Calculated properties

* cubic BaBiFeO6Sr [No. 216]: GGA-PBEsol a-axis lattice constant 8.185 Å, D_calc 7.096 g cm⁻³, mean NN distance 2.113 Å
* orthorhombic AsCoRh [No. 62], +1.2% [010] uniaxial strain: GGA-PBE a-axis lattice constant 5.920 Å, lattice parameter b 3.833 Å, c 6.987 Å, D_calc 9.920 g cm⁻³, mean NN distance 2.354 Å, shortest center-to-vertex distance in the As coordination polyhedron 2.299 Å; vs observed: AsCoRh (Pnma): a = 5.918, b = 3.746, c = 7.029 Å (diffraction, on the paper's own axes)
* tetragonal HfNbO6Sr2 [No. 123], +1.5% [001] uniaxial strain: GGA-PBE a-axis lattice constant 5.783 Å, c 4.161 Å, D_calc 6.474 g cm⁻³, mean NN distance 2.212 Å, shortest center-to-vertex distance in the Sr coordination polyhedron 2.892 Å, first-shell Sr bond distance (max.) 2.917 Å
* trigonal InNPSc [No. 156], under biaxial strain of +0.75% in the (0001) plane: GGA-PBE a-axis lattice constant 3.865 Å, c 6.191 Å, D_calc 4.246 g cm⁻³, mean NN distance 2.286 Å, shortest center-to-vertex distance in the N coordination polyhedron 2.212 Å, first-shell N bond distance (max.) 2.250 Å
* 4H-metallic silver [No. 194]: GGA-PBEsol a-axis lattice constant 2.872 Å, c 9.333 Å, D_calc 10.75 g cm⁻³, mean NN distance 2.862 Å; vs observed: a = 2.886, c = 10 Å (diffraction); Ag (Fm-3m): density 10.5 g/cm³ (pure)
* orthorhombic PdPtSi2 [No. 26], under biaxial strain of +3.6% in the (010) plane: r²SCAN a-axis lattice constant 3.671 Å, lattice parameter b 5.848 Å, c 5.783 Å, D_calc 9.567 g cm⁻³, mean NN distance 2.436 Å, shortest center-to-vertex distance in the Si coordination polyhedron 2.415 Å
* marcasite-type osmium diphosphide, +2% [100] uniaxial strain: GGA-PBEsol a-axis lattice constant 5.196 Å, lattice parameter b 5.863 Å, c 2.892 Å, D_calc 9.507 g cm⁻³, mean NN distance 2.292 Å, shortest center-to-vertex distance in the Os coordination polyhedron 2.342 Å; vs observed: OsP2 (Pnnm): a = 5.101, b = 5.902, c = 2.918 Å (on the paper's own axes); unstrained OsP2 (Pnnm): density 9.541 g/cm³ (x-ray)
* Sr2HfTiO6 [P4mm], +1.5% biaxial strain in the (001) plane: GGA-PBEsol a-axis lattice constant 5.709 Å, c 4.044 Å, D_calc 6.269 g cm⁻³, mean NN distance 2.095 Å, shortest center-to-vertex distance in the Sr coordination polyhedron 2.719 Å, first-shell Sr bond distance (max.) 3.004 Å
* monoclinic Cl4CuIn [No. 10]: PBE+D3(BJ) a-axis lattice constant 5.766 Å, lattice parameter b 3.717 Å, c 6.389 Å, D_calc 3.884 g cm⁻³, mean NN distance 2.527 Å, conventional-cell β 91.57 degrees
* tetragonal Hf3O8Zr [No. 111]: GGA-PBE a-axis lattice constant 5.101 Å, c 5.251 Å, D_calc 9.171 g cm⁻³, mean NN distance 2.074 Å, shortest center-to-vertex distance in the Zr coordination polyhedron 2.079 Å, first-shell Zr bond distance (max.) 2.079 Å
* Pb2ZrTiO6 [I4mm], -1.5% biaxial strain in the (001) plane: GGA-PBEsol a-axis lattice constant 5.584 Å, c 8.521 Å, D_calc 8.120 g cm⁻³, mean NN distance 2.034 Å, shortest center-to-vertex distance in the Zr coordination polyhedron 1.938 Å, first-shell Zr bond distance (max.) 2.465 Å
* monoclinic Al3AsIn5P7 [No. 8]: GGA-PBEsol a-axis lattice constant 8.119 Å, lattice parameter b 8.132 Å, c 12.18 Å, D_calc 4.146 g cm⁻³, mean NN distance 2.453 Å, conventional-cell β 109.4 degrees
* monoclinic F2LuNPSb [No. 6], under biaxial strain of +1.6% in the (010) plane: GGA-PBE a-axis lattice constant 7.195 Å, lattice parameter b 3.741 Å, c 8.444 Å, D_calc 5.600 g cm⁻³, mean NN distance 2.162 Å, shortest center-to-vertex distance in the Lu coordination polyhedron 2.017 Å
* rock-salt magnesium selenide: GGA-PBEsol a-axis lattice constant 5.451 Å, D_calc 4.236 g cm⁻³, mean NN distance 2.725 Å; vs observed: a = 5.45 Å (rock-salt, 298 K), density 4.21 g/cm³ (rock salt)
* 2H-WSe2 [P63/mmc]: PBE+D3(BJ) a-axis lattice constant 3.279 Å, c 12.79 Å, D_calc 9.532 g cm⁻³, mean NN distance 2.534 Å, shortest center-to-vertex distance in the Se coordination polyhedron 2.534 Å, first-shell Se bond distance (max.) 2.534 Å; vs observed: a = 3.3 Å, density 9.32 g/cm³
* orthorhombic MgO2Sn [No. 74], -1.2% [010] uniaxial strain: r²SCAN+D3(BJ) a-axis lattice constant 5.455 Å, lattice parameter b 5.457 Å, c 8.722 Å, D_calc 4.477 g cm⁻³, mean NN distance 2.033 Å, shortest center-to-vertex distance in the Mg coordination polyhedron 1.981 Å
* orthorhombic GeHf2O8Sn [No. 71], 5 GPa: GGA-PBEsol a-axis lattice constant 6.219 Å, lattice parameter b 6.609 Å, c 6.655 Å, D_calc 8.212 g cm⁻³, mean NN distance 1.958 Å, shortest center-to-vertex distance in the Sn coordination polyhedron 1.996 Å
* orthorhombic B2FeMgNi2 [No. 21]: GGA-PBE a-axis lattice constant 4.904 Å, lattice parameter b 8.522 Å, c 8.745 Å
* tetragonal Ba2Cu3O8Y [No. 123], 8 GPa: r²SCAN a-axis lattice constant 3.835 Å, c 11.15 Å, D_calc 6.906 g cm⁻³, mean NN distance 2.074 Å, shortest center-to-vertex distance in the Y coordination polyhedron 2.361 Å, first-shell Y bond distance (max.) 2.361 Å
* monoclinic GeN4Si2 [No. 6], 4.5 GPa: GGA-PBEsol a-axis lattice constant 7.701 Å, lattice parameter b 2.950 Å, c 7.715 Å, D_calc 4.034 g cm⁻³, mean NN distance 1.744 Å, shortest center-to-vertex distance in the Si coordination polyhedron 1.713 Å
* ScAlN2 [R3m], at 1.5 GPa: GGA-PBEsol a-axis lattice constant 3.240 Å, c 16.16 Å, D_calc 3.389 g cm⁻³, mean NN distance 1.942 Å
* cubic AuNb3 [No. 223], -2% [111] uniaxial strain: r²SCAN a-axis lattice constant 5.207 Å, D_calc 11.20 g cm⁻³, mean NN distance 2.678 Å, shortest center-to-vertex distance in the Nb coordination polyhedron 2.604 Å, first-shell Nb bond distance (max.) 3.252 Å, average transverse strain 0.809 %; vs observed: unstrained AuNb3 (A15, Pm-3n): a = 5.203 Å (arc-melted, annealed 1 week at 1400 C)
* monoclinic Li2O7Ti2V [No. 11]: PBE+U a-axis lattice constant 7.536 Å, lattice parameter b 3.787 Å, c 9.425 Å, conventional-cell β 97.20 degrees
* tetragonal HfO6Pb2Ti [No. 123], 8 GPa: r²SCAN a-axis lattice constant 3.995 Å, c 7.915 Å, D_calc 9.684 g cm⁻³, mean NN distance 2.119 Å, shortest center-to-vertex distance in the O coordination polyhedron 1.899 Å, first-shell O bond distance (max.) 2.059 Å